First-principles data

revPBE gives rock-salt NaF (Fm-3m) (remark: of the electrons alone, at long wavelengths) a refraction index of 1.35 and an optical anisotropy Δn of 0.000. Experiment gives it a refractive index of 1.3 (at 589 nm).
DFT (PBE) predicts that Hg3Se2Br2 (C2/m) has an average volume per atom of 32.2 Å³ per atom. As measured, it has a volume of 28.79 Å³/atom (diffraction).